Simulation summary

| Compound | Space group | System | Functional | Volume [Å^3/atom] | lab value |
|---|---|---|---|---|---|
| SrMnWO₆ | P312 | - | BEEF-vdW | 13.9 | - |
| C3H6N6O5 | P21/c | at 1.5 GPa | HSE06+D3(BJ) | 9.0 | C3H6N6O5 (P21/c) at ambient pressure: volume 9.64 Å³/atom (173 K, diffraction) |
| Y₂Pt₄ZnGa₃ | P4̄m2 | uniaxially strained by -1.2% along [110] | mBEEF | 17.8 | - |
| VIrCoGe | P4mm | - | TM | 13.0 | - |